DFT results

When orthorhombic magnesium niobate (Cmmm, #65) is calculated with DFT-LDA (remark: doubtful: it includes the strain energy of another functional's geometry), the energy of formation is -3.16 eV/atom. As measured, MgNb2O6 (Pbcn) has a formation enthalpy of -2576 kJ/mol (powder, DSC heat of reaction of MgO with Nb2O5).
When monoclinic Nb$_{2}$Se$_{5}$ (C2/m, #12) is calculated with PBE+D2, the energy of formation is -0.29 eV/atom.
We ran GGA-PBE on cubic BiFeTe$_{3}$ (Pm-3m, #221) and found that its energy of formation is 0.29 eV/atom.
When monoclinic Y$_{3}$Pd$_{4}$FeSn$_{5}$ (C2/m, #12) is calculated with GGA-PBE, the energy of formation is -0.68 eV/atom.
When rhombohedral Ru$_{2}$N (R-3m, #166) is calculated with r²SCAN, the energy of formation is 0.49 eV/atom.
We ran PBE+D3(BJ) on monoclinic W$_{2}$MoS$_{4}$Se$_{2}$ (Cm, #8) and found that its energy of formation is -0.84 eV/atom.
When wurtzite BeS (P63mc) is calculated with GGA-PBEsol, the energy of formation is -1.11 eV/atom. Experimentally, BeS (zincblende, F-43m) has a formation enthalpy of -56 kcal/mol (298.15 K, solution calorimetry).
When orthorhombic Zn$_{3}$B$_{2}$VO$_{8}$ (Pmc2$_{1}$, #26) is calculated with PBE+U, the energy of formation is -2.26 eV/atom.
We ran MACE-MPA-0+D3(BJ) (machine-learned potential) on a sheet of cadmium chloride and found that its energy of formation is -1.24 eV/atom.
When monoclinic tungsten diphosphide is calculated with optB86b-vdW (remark: doubtful: it includes the strain energy of another functional's geometry), the energy of formation is -0.40 eV/atom.
When Cs2YAuCl6 (Fm-3m) is calculated with GGA-PBE, the energy of formation is -1.77 eV/atom.
When hexagonal copper(I) fluoride (P6$_{3}$mc, #186) is calculated with GGA-PBEsol, the energy of formation is -0.85 eV/atom.